Calculated properties

## Cu₂MgSiSe₄(001) (I-42m)
r²SCAN results
ionization potential: 4.98 eV

## Ba2NiRuO6 (P63/mmc)
r²SCAN results
volume: 13.1 Å³ per atom

## Cu6MoO8 (Pm-3), (100) surface
r²SCAN results
surface energy: 0.95 J/m²

## CuHg₂GaS₄ (I-4), temperature: 300, mass of: Hg, mass: 107.9
Boltzmann equation in the hybrid HSE06, with Hg's mass set to 107.9 results
mean lattice thermal conductivity at 300 K by the Boltzmann equation in HSE06, with one element's mass changed: 2.09 W/(m K)
lattice thermal conductivity in its best direction at 300 K by the Boltzmann equation in HSE06, with one element's mass changed: 2.14 W/(m K)
lattice thermal conductivity in its worst direction at 300 K by the Boltzmann equation in HSE06, with one element's mass changed: 1.99 W/(m K)
ratio of the best direction's lattice thermal conductivity to the worst's at 300 K by the Boltzmann equation in HSE06, with one element's mass changed: 1.07
mean lattice thermal conductivity with one isotope of each element at 300 K by the Boltzmann equation in HSE06, with one element's mass changed: 2.10 W/(m K)
mean width of the phonons, as a share of their frequency, at 300 K by the Boltzmann equation in HSE06, with one element's mass changed: 3.50 %

## In₄Sb₂S₉ (P-3c1)
r2SCAN+rVV10 results
calculated Kane energy of the transition across the least direct gap: 0.11 eV

## La4IrO7 (C2/m), (100) surface
r²SCAN results
surface energy: 1.03 J/m²

## ScGaTe₃ (Cmc2₁)
r2SCAN's bands fitted to HSE06's (with spin-orbit coupling) results
band gap of the bands used, in HSE06 with spin-orbit coupling: 0.55 eV

## AgInTeSe (I2₁2₁2₁), temperature: 600, bands: hse06, carriers: electrons, doping: 19
AMSET without the carriers' screening of phonons (r2SCAN's bands fitted to HSE06's, with spin-orbit coupling) results
mobility of electrons at 600 K by AMSET: 369 cm²/(V s)
mobility of electrons at 600 K by AMSET along the second-best axis: 376 cm²/(V s)
share of polar phonons in the pure crystal's scattering of electrons at 600 K: 94 %
rate at which polar phonons scatter electrons in the pure crystal at 600 K: 39.7 per ps
mobility with 10¹⁹ electrons per cm³ at 600 K by AMSET: 231 cm²/(V s)
conductivity with 10¹⁹ electrons per cm³ at 600 K by AMSET: 370 S/cm

## Sr₁₂Al₁₄O₃₃ (I-4)
r2SCAN0 results
net moment: 0.00 μB per atom

## K₃Ta(O₂)₄ (I-42m)
HSE06 results
net moment: 0.00 μB per atom

## CdZnGe₂P₄ (I-4), gap: G0W0, wavelength: 589, thickness: 500
G0W0@r2SCAN results
calculated band gap by G0W0 to which the spectrum is moved: 1.90 eV

## La₁₁Ru₄Cd₉(100) (Cmmm)
r²SCAN results
work function: 2.66 eV

## ScRu₆P₄(10-11) (P-6m2)
r²SCAN results
surface energy: 2.09 J/m²

## YCrO4 (I41/a)
derived from displacements and Berry phases for the dielectric response (r2SCAN+U) results
mean frequency of the polar vibrations: 227 cm⁻¹

## BiSc₃(BO₃)₄ (R32)
G0W0@r2SCAN (with r2SCAN's spin-orbit coupling added) results
calculated least direct gap by G0W0 with spin-orbit coupling: 5.23 eV
calculated excess of the least direct gap over the band gap by G0W0 with spin-orbit coupling: 0.07 eV

## Cu₂NiO₃ (Pmmn), double counting: following, kelvin: 600
r2SCAN+DMFT at 600 K results
magnetic ions' share of the states at the poorer edge of the gap by DMFT, taken as 0 if there is no gap or a wide band sets it: 53 %

## NbTcAl (Amm2)
r²SCAN results
density: 7.65 g/cm³
energy above competing phases: 133 meV/atom
cohesive energy: 5.76 eV/atom
states at Fermi level: 0.82 per eV per atom

## orthorhombic Sr₂Si
r2SCAN+rVV10 results
energy of formation: -0.48 eV per atom
experiment: formation enthalpy -119.1 kJ/mol (powder, 298 K, Knudsen effusion mass spectrometry and weight loss)

## Pd₇Te (Fm-3m)
GGA-PBEsol results
bulk modulus: 185 GPa

## Cu2ZnSiTe4 (I-4)
HSE06+D3 results
calculated band gap: 1.46 eV
experiment: Cu2ZnSiTe4 (stannite, I-42m): band gap 1.47 eV (300 K, direct)

## Cd₂Si₂AsP₃ (C2)
r²SCAN results
net moment: 0.00 μB per atom

## Ag₃HfTe₄(310) (P-43m)
r²SCAN results
surface energy: 0.35 J/m²

## KTiPSe₅ (C2/m)
r²SCAN results
lattice thermal conductivity along a at 300 K by the Boltzmann equation in r2SCAN: 0.37 W/(m K)
lattice thermal conductivity along b at 300 K by the Boltzmann equation in r2SCAN: 0.90 W/(m K)
lattice thermal conductivity along c at 300 K by the Boltzmann equation in r2SCAN: 0.37 W/(m K)
free path beyond which half of the heat is carried at 300 K by the Boltzmann equation in r2SCAN: 14.9 nm
mean lattice thermal conductivity with one isotope of each element at 300 K by the Boltzmann equation in r2SCAN: 0.56 W/(m K)
share of the heat-carrying phonons' scattering that is by four-phonon collisions at 300 K by the Boltzmann equation in r2SCAN: 21.0 %

## schafarzikite-type NiSb₂O₄
Boltzmann equation in r2SCAN+U+rVV10 results
remark: without scattering by spins
lattice thermal conductivity in its worst direction at 300 K by the Boltzmann equation in r2SCAN+U: 2.46 W/(m K)
ratio of the best direction's lattice thermal conductivity to the worst's at 300 K by the Boltzmann equation in r2SCAN+U: 1.27
mean lattice thermal conductivity in r2SCAN+U with dispersion forces at 300 K: 2.68 W/(m K)